How well do first-principles methods describe Cs3CdH5 (I4/mcm)?

Lattice constant a: calculated: r2SCAN meta-GGA 8.377 Å; HSE06 hybrid DFT 8.445 Å | measured: 8.424 Å
Lattice constant c: calculated: HSE06 hybrid DFT 12.75 Å; r2SCAN meta-GGA 12.7 Å | measured: 12.592 Å